| crystal | symmetry | system | experimental value | method | remark | result |
|---|---|---|---|---|---|---|
| Nb3Mn2Pd | P4/mmm, tetragonal | - | - | vdW-DF-C09 | - | V/N 14.7 A^3/atom |
| RhAu2Zn3 | P4/mmm, tetragonal | - | - | HISS | - | density of states within about 0.2 eV of the Fermi energy 0.192 states/eV per atom |
| In3GaSe3S | R3m, rhombohedral | [1-100], [0001] shear strain component = +3% | - | HSE06+D3(BJ) | - | computed electronic band gap 1.24 eV |
| MgHgSn2P4 | I-4, tetragonal | uniaxial [001] strain of +1.6% | - | vdW-DF-cx | - | V/N 25.6 A^3/atom |
| Ra3SrS4 | Cmmm | - | - | DFT (r2SCAN) | - | computed E_g (direct) 2.659 eV |
| kesterite CZTSe | - | (100) plane strained biaxially by -0.5% | unstrained Cu2ZnSnSe4 (tetragonal, I-4): band gap 1.0 eV | hybrid DFT (HSE06) | - | computed electronic band gap 0.90 eV |
| dicalcium cuprate | Immm, orthorhombic | uniaxial [001] strain of +0.5% | unstrained Ca2CuO3 (Immm): band gap 1.7 eV (electron spectroscopy) | hybrid DFT (HSE06) | - | computed electronic band gap 0.00 eV |
| Sr4SnS5 | R-3m, rhombohedral | - | - | OFR2 | - | effective mass of electrons 0.42 m_e |
| GeZr2S3Se3 | P3m1, trigonal | - | - | DFT-LDA | - | computed electronic band gap 0.00 eV |
| aluminum nitride | P42/mnm, tetragonal | uniaxial [110] strain of -1.5% | - | DFT (r2SCAN) | - | strain energy 2.524 meV atom⁻¹; applied uniaxial stress (σ > 0 for tension) -4.743 GPa |
| LaAt3 | Cmcm, orthorhombic | - | - | rVV10 | without LO-TO splitting | top zone-centre optical mode 125 cm⁻¹ |
| SrPdSb | P63/mmc, hexagonal | - | - | DFT (PBEsol) | without LO-TO splitting | top zone-centre optical mode 205 cm⁻¹ |
| ZnCrP2O7 | P1, triclinic | - | - | DFT (PBEsol) | without LO-TO splitting | top zone-centre optical mode 1123 cm⁻¹ |
| rubidium tetrafluoroaluminate | P4/mmm, tetragonal | - | - | hybrid DFT (HSE06) | - | computed E_g (direct) 9.715 eV |
| RbCd2BO3BrCl | R3, rhombohedral | - | - | GAM | doubtful: it includes the strain energy of another functional's geometry | ΔE_f -1.54 eV per atom |
| ordered CdAs1.5P0.5 | C2, monoclinic | - | - | PET-MAD-S 1.6 (machine-learned potential) | - | bulk modulus K 42 GPa |